Task: estimate the r2SCAN result for Be3Co2Lu (P6/mmm, #191).
Answer: crystallographic density Dx 7.62 g/cm3, formation energy with respect to competing phases 39 meV/atom, cohesive energy per atom 4.38 eV per atom and N(EF) 0.56 per eV per atom

Q: What does HSE06 give for BeIn2Se4 (I-42m, #121)?
A: The calculated bandgap energy is 1.96 eV.

Q: What does r2SCAN give for LiF (P63/mmc)?
A: The atomic volume is 8.0 Å³ per atom.
Experiment gives LiF (Fm-3m) a volume of 8.17 Å³/atom (diffraction).

Q: What does PBEsol, quasi-harmonic to first order give for PPdSm (P63/mmc, #194)?
A: The mean linear CTE (300–1000 K, PBEsol) is 10.0 ppm/°C, the αL (directional mean, 300 K, PBEsol) is 9.4 ppm/°C, the PBEsol Grüneisen parameter γ at 300 K is 1.62 and the αV BT (300 K, PBEsol) is 3.33 MPa/K.

Task: estimate the PBEsol, for the best-conducting or the mean polarisation result for NaTcO3 (Pm-3m) (wavelength: 633, thickness: 20).
Answer: energy ħω_pl of the lowest plasma resonance (highest-conductivity or mean polarisation) 2.17 eV

Q: What does r2SCAN give for SbBO4 (I41/amd)?
A: The ΔHf is -1.79 eV per atom.

Task: estimate the r2SCAN result for Rh3H5 (I-4m2).
Answer: net spin moment 0.00 μB per atom

Q: What does r2SCAN give for BaO8Re2 (R3, #146)?
A: The net spin moment is 0.00 μB per atom.

Q: What does r2SCAN give for Ca4GeO12Ti3 (P21/c, #14)?
A: The net spin moment is 0.00 μB per atom.

Q: What does LDA give for Te3Zr (P21/m, #11)?
A: The net spin moment is 0.00 μB per atom.

Task: estimate the r2SCAN result for CaCl2IRb (Cmcm, #63).
Answer: atomic volume 34.0 Å³ per atom

Q: What does r²SCAN+rVV10 give for Ru3TaV4 (Im-3m, #229)?
A: The atomic volume is 13.7 Å³ per atom.

Q: What does HSE06 give for Cs2CuScBr6 (Fm-3m)?
A: The calculated bandgap energy is 3.47 eV.

Task: estimate the r2SCAN result for Al2CoHf6 (P-62m, #189).
Answer: atomic volume 19.4 Å³ per atom

Task: estimate the r²SCAN+D4 result for w-BN (P63mc).
Answer: crystallographic density Dx 3.51 g/cm3 and formation energy with respect to competing phases 49 meV/atom
When it is measured, the density is 3.49 g/cm³ (wurtzite, calculated from X-ray data).

Task: estimate the r2SCAN result for H4LiNaNi (Pmmm, #47).
Answer: net spin moment 0.00 μB per atom